Computed values

According to DFT (PBEsol), YCuTe2O8 (P-1) has a bulk modulus of 80 GPa.
At the HSE06 hybrid DFT level, Fe<sub>2</sub>Co<sub>3</sub>Sn (P-3m1, no. 164) shows a bulk modulus of 162 GPa.
At the PET-OMAD-S (machine-learned potential) level, AgCuHgSnSe<sub>4</sub> (I-4, no. 82) shows a bulk modulus of 55 GPa.
At the SevenNet-l3i5 (machine-learned potential) level, calcium trisulfide (CaS<sub>3</sub>) (Aea2, no. 41) (remark: doubtful: it relaxed to a cell whose proportions differ from the given one's by over 8%) shows a bulk modulus of 34 GPa.
At the MACE-MPA-0 (machine-learned potential) level, PrNiB<sub>2</sub> (Amm2, no. 38) (remark: not the ground state; doubtful: it relaxed to a cell whose proportions differ from the given one's by over 8%) shows a bulk modulus of 120 GPa.
At the PET-MAD-S 1.6 (machine-learned potential) level, WMoRu6 (P-6m2) shows a bulk modulus of 256 GPa.
At the AM05 level, RbKPdCl4 (Pmmm) shows a bulk modulus of 13 GPa.
According to PET-MAD-S 1.6 (machine-learned potential), Mg<sub>3</sub>HgZn<sub>4</sub>S<sub>8</sub> (P3m1, no. 156) has a bulk modulus of 65 GPa.
At the MACE-MPA-0+D3(BJ) (machine-learned potential) level, SnWMoS<sub>6</sub> (Cm, no. 8) shows a bulk modulus of 49 GPa.
At the DFT (PBEsol) level, YNbAl<sub>4</sub> (F-43m, no. 216) shows a bulk modulus of 112 GPa.
At the MACE-MPA-0 (machine-learned potential) level, Zr2Cu4Si3Ge (Amm2) shows a bulk modulus of 142 GPa.
According to PET-OMat-S (machine-learned potential), TiNbMoCu<sub>5</sub> (P4/mmm, no. 123) has a bulk modulus of 154 GPa.
According to DFT (PBEsol), IrPdCuAl (F-43m, no. 216) has a bulk modulus of 217 GPa.
According to DFT (PBEsol), LiCdAlTe<sub>3</sub> (Cm, no. 8) has a bulk modulus of 32 GPa.
According to PET-OMat-S (machine-learned potential), Nb<sub>2</sub>NiAl<sub>3</sub> (P6<sub>3</sub>/mmc, no. 194) has a bulk modulus of 152 GPa.
At the MACE-MPA-0 (machine-learned potential) level, Nb2Pt3 (Immm) shows a bulk modulus of 219 GPa.
At the DFT (PBEsol) level, magnesium hexafluorostannate (MgSnF<sub>6</sub>) (Fm-3m, no. 225) shows a bulk modulus of 76 GPa.
At the HSE06 hybrid DFT level, PtNiCoAl<sub>3</sub> (P4mm, no. 99) shows a bulk modulus of 190 GPa.
At the DFT (PBEsol) level, alpha-aluminium fluoride (R-3c, no. 167) shows a bulk modulus of 40 GPa. In experiments on it, the bulk modulus is 53.06 GPa (powder, 295 K, diamond-anvil X-ray diffraction).
At the DFT (PBEsol) level, Ba3Zn2Sb4 (C2/m) shows a bulk modulus of 36 GPa.
At the SevenNet-l3i5 (machine-learned potential) level, In6GaP4As3 (R3m) shows a bulk modulus of 56 GPa.
At the DFT-LDA level, LiHfIrSn (F-43m, no. 216) shows a bulk modulus of 179 GPa.
At the PET-MAD-S 1.6 (machine-learned potential) level, In<sub>2</sub>Al<sub>3</sub>Sb<sub>5</sub> (Imm2, no. 44) shows a bulk modulus of 47 GPa.
According to PET-OMat-S+D3(BJ) (machine-learned potential), Cd4ZnS5 (I-4m2) has a bulk modulus of 62 GPa.